Calculated properties

We ran SCAN+rVV10 on a substitutional B impurity at the Ga site (site 2 of 4) in AlGa4InP6 (Pmm2, #25) (substituted fraction x = 1/8) (remark: doubtful: it includes the strain energy of another functional's geometry) and found that its substitution energy E_sub is 1.15 eV.
When IrY2Si2 (C2/m, #12) is calculated with HSE06 hybrid DFT, the near-Fermi-level density of states (DOS, window half-width ≈ 0.4 eV) is 0.465 states/eV per atom.
Experimentally, GaNi2Ta (Fm-3m) has a volume of 13.05 Å³/atom (diffraction). We ran SevenNet-l3i5 (machine-learned potential) on GaNi2Ta (Fm-3m, #225) and found that its V/N is 13.4 A^3/atom.
When a neutral Cu-on-Ni antisite (site 3 of 3) in Ni3Au2CuSn2 (Pm) (32-atom cell, from the pure elements) is calculated with MACE-MPA-0 (machine-learned potential), the formation energy E_f is 0.07 eV.
We ran r²SCAN-L on neutral antisite Ti on the Al sublattice (next to 4 Al, 4 Nb and 4 Ti) in Al4RuNbTi2 (Pmmm, #47) (32-atom host supercell, chemical potentials taken from the elemental phases) (remark: doubtful: it includes the strain energy of another functional's geometry) and found that its formation energy E_f is 0.64 eV.
We ran HSE06 hybrid DFT on a neutral missing Ba atom in Ag3PdBa2Sb4 (P-4m2, #115) (30-atom host supercell, chemical potentials taken from the elemental phases) (remark: doubtful: it includes the strain energy of another functional's geometry) and found that its formation energy E_f is 4.16 eV.
When MoZr3Hf2N6 (P31m, #157) is calculated with r2SCAN meta-GGA, the near-Fermi-level density of states (DOS, window half-width ≈ 0.4 eV) is 0.353 states/eV per atom.
We ran GGA-PBEsol on a neutral missing O atom (site 2 of 3) in alpha-EuB3O6 (40-atom supercell) and found that its mean outward relaxation of the nearest neighbours around the defect is 0.382 Å and its maximum host-atom displacement Δr_max is 0.886 Å.
When a substitutional Fe impurity at the Nb site (site 2 of 2) in IrNb (Pmma, #51) (substituted fraction x = 1/12) is calculated with GGA-PBEsol (remark: doubtful), the cell spin magnetic moment is 1.134 μ_B.
When CuAu5 (Amm2, #38) is calculated with PET-OMat-S (machine-learned potential), the V/N is 17.1 A^3/atom.
We ran HSE06 hybrid DFT on Sc3CP(110) (Cmcm, #63) (13.3 Å slab) and found that its near-Fermi-level density of states (DOS, window half-width ≈ 0.2 eV) is 0.501 states/eV per atom.
We ran sX-LDA on Cd2RaP2(101) (I4/mmm, #139) (12.2 Å slab) and found that its E_vac − E_VBM is 4.81 eV.